{"formula": "Bi2Au3KRb2", "sg": "R-3m, #166", "case": "P = 3 GPa", "xc": "HSE06", "calculated direct band gap [eV]": 1.444}
{"formula": "Mg2SrTeO6", "sg": "R-3, #148", "case": "P = 2.5 GPa", "xc": "HSE06", "calculated energy band gap [eV]": 5.07}
{"formula": "CuAgZr4", "sg": "P4/mmm, #123", "xc": "OFR2", "formation enthalpy [eV atom⁻¹]": -0.12}
{"formula": "MgRbAsBr6", "sg": "P312, #149", "xc": "PBEsol", "conduction-band effective mass [m_0]": 1.47}
{"formula": "InCuAgSc", "sg": "F-43m, #216", "case": "-1% equibiaxial strain in (001)", "xc": "HSE06", "remark": "without LO-TO splitting", "highest phonon wavenumber at q = 0 (without LO–TO splitting) [cm^-1]": 216}
{"formula": "Ag2ZnPt", "sg": "P-6m2, #187", "xc": "PBEsol", "B0 [GPa]": 154}
{"formula": "TiCoAl2", "sg": "P4/mmm", "xc": "LAK", "formation enthalpy [eV atom⁻¹]": -0.41}
{"formula": "HfSn4Se9Te", "sg": "P3m1", "xc": "LDA", "formation enthalpy [eV atom⁻¹]": -0.49}
{"formula": "Ag2Zn", "sg": "I4/mmm", "case": "-1.2% biaxial strain in the (100) plane", "xc": "HSE06", "remark": "doubtful", "elastic strain energy [meV atom⁻¹]": 1.056}
{"formula": "Cs2PbSeSO8", "sg": "R3m", "xc": "LDA", "conduction-band effective mass [m_0]": 0.70}
{"formula": "Hf2H4Se3S", "sg": "Cm", "xc": "LDA", "remark": "doubtful: it includes the strain energy of another functional's geometry", "mixing energy relative to HfH2Se2 and HfH2S2 in the C2/m structure [meV atom⁻¹]": -0.320}
{"formula": "TaRb2SBr5", "sg": "I4mm, #107", "xc": "PET-OMat-S+D3(BJ) (machine-learned potential)", "elastic constant C44 [GPa]": 9.12, "polycrystalline Poisson's ratio ν (Hill average)": 0.281, "speed of sound (longitudinal, polycrystalline) [km s⁻¹]": 2.333, "polycrystalline shear wave velocity [km s⁻¹]": 1.287, "elastic-constant Debye temperature TD [K]": 134.9}
{"formula": "CaRuZn2", "sg": "P4/mmm", "xc": "LDA", "calculated energy band gap [eV]": 0.00}
{"formula": "rock-salt HfC", "sg": "Fm-3m", "xc": "PET-OMAD-S (machine-learned potential)", "remark": "without LO-TO splitting", "highest phonon wavenumber at q = 0 (without LO–TO splitting) [cm^-1]": 400}
{"formula": "NiIr2La2", "sg": "Immm, #71", "case": "+1.5% equibiaxial strain in (001)", "xc": "PBEsol", "calculated energy band gap [eV]": 0.00}
{"formula": "RuPSe", "sg": "P21/c", "case": "+2.25% biaxial strain in the (001) plane, other dimensions held", "xc": "MN12-SX", "calculated direct band gap [eV]": 1.509}
{"formula": "CuPt2W", "sg": "P4/mmm, #123", "case": "-0.75% equibiaxial strain in (100)", "xc": "PET-OMAD-S (machine-learned potential)", "remark": "without LO-TO splitting", "highest phonon wavenumber at q = 0 (without LO–TO splitting) [cm^-1]": 218}
{"formula": "Zn6MgTe7", "sg": "R3m, #160", "xc": "PET-OMat-S (machine-learned potential)", "Hill-averaged shear modulus GH [GPa]": 17.39, "VRH-averaged elastic modulus E [GPa]": 45.44, "elastic constant C11 [GPa]": 66.29, "elastic constant C12 [GPa]": 27.30, "elastic constant C13 [GPa]": 22.78, "elastic constant C33 [GPa]": 74.88}
{"formula": "Cs3Cl2I", "sg": "P-3m1", "xc": "HSE06", "a-axis lattice constant [Å]": 5.137, "c-axis lattice parameter [Å]": 12.71, "ρ [g/cm3]": 3.411, "average nearest-neighbor distance ⟨dNN⟩ [Å]": 3.602}
{"formula": "Nb3TaMo4", "sg": "P4/mmm", "xc": "r²SCAN", "DOS near EF (about ±0.2 eV) [states/eV per atom]": 0.572}
{"formula": "3R-MoSSe", "xc": "GW (G₀W₀@HSE06)", "calculated direct band gap [eV]": 2.174}
{"formula": "Ta5Al", "sg": "Cmmm", "xc": "vdW-DF-cx", "DOS near EF (about ±0.2 eV) [states/eV per atom]": 0.923}
{"formula": "Pb3SrSe4", "sg": "Cmmm, #65", "xc": "HSE06", "formation enthalpy [eV atom⁻¹]": -1.01}
{"formula": "Pt2TiZrSi2", "sg": "P-4m2, #115", "xc": "LDA", "remark": "without LO-TO splitting", "highest phonon wavenumber at q = 0 (without LO–TO splitting) [cm^-1]": 357}
{"formula": "GaAl4P5", "sg": "I-4", "xc": "HSE06", "calculated energy band gap [eV]": 2.30}
{"formula": "Cu2PdFe", "sg": "P4mm, #99", "case": "+2% axial strain along [100] at fixed cross-section", "xc": "r²SCAN", "DOS near EF (about ±0.2 eV) [states/eV per atom]": 0.513, "average vF [10⁵ m/s]": 4.864, "spin polarisation in the vicinity of the Fermi level [%]": -44.51, "largest local spin magnetic moment μ_spin [μB]": 3.219, "elastic strain energy [meV atom⁻¹]": 3.712, "axial stress under uniaxial loading (tensile positive) [GPa]": 4.585}
{"formula": "In2Rh", "sg": "Fm-3m, #225", "case": "using the AuIn2 cell parameters", "xc": "HISS", "calculated energy band gap [eV]": 0.00}
{"formula": "CuAu-ordered AlGaN2", "case": "[100]–[001] shear strain: +2.25%", "xc": "PBEsol+D3(BJ)", "elastic strain energy [meV atom⁻¹]": 2.780, "σ_shear [GPa]": 3.657}
{"formula": "hexagonal ZrO", "case": "uniaxial strain ε = -0.8% along [1-100]", "xc": "PET-MAD-S 1.6 (machine-learned potential)", "elastic strain energy [meV atom⁻¹]": 0.689, "axial stress under uniaxial loading (tensile positive) [GPa]": -2.188}
{"formula": "SrGe2Br6", "sg": "C2/m, #12", "xc": "GW (G₀W₀@HSE06)", "calculated direct band gap [eV]": 4.215}
{"formula": "La2GaCoO6", "sg": "R-3", "xc": "LDA+U", "calculated direct band gap [eV]": 1.954}
{"formula": "zircon-type VScO4", "sg": "I41/amd, #141", "xc": "r²SCAN", "ρ [g/cm3]": 3.777, "average nearest-neighbor distance ⟨dNN⟩ [Å]": 1.773, "a-axis lattice constant [Å]": 6.780, "c-axis lattice parameter [Å]": 6.117, "average nearest-neighbor distance at the 8-coordinate Sc site [Å]": 2.246, "measured": "density 3600 kg/m³, a = 6.779, c = 6.132 Å (powder X-ray diffraction)"}